Computed values

| Formula | Symmetry | Case | expt. | Method | Remark | Result |
|---|---|---|---|---|---|---|
| ordered In0.25Ga0.375Al0.375Sb | P1 | - | - | HSE06 | - | theoretical widest gap near the Fermi level 0.765 eV; theoretical gap between filled and empty levels 0.765 eV |
| InGa3P3As | Pm | neutral P-on-In antisite, 32-atom cell | - | GW (G0W0@HSE06) | doubtful | theoretical widest gap near the Fermi level 0.973 eV |
| tetragonal barium tungstate | - | - | - | RS-DDH | - | theoretical widest gap near the Fermi level 7.347 eV; theoretical gap between filled and empty levels 7.347 eV |
| InGa4N5 | Imm2 | As substituting for N (next to 2 Ga and 2 In), 1 in 15 | InGa4N5 (alloy, P63mc): band gap 2.66 eV (film, 45 nm, band-edge photoluminescence peak) | r2SCAN0 | - | theoretical widest gap near the Fermi level 2.102 eV; theoretical gap between filled and empty levels 2.102 eV |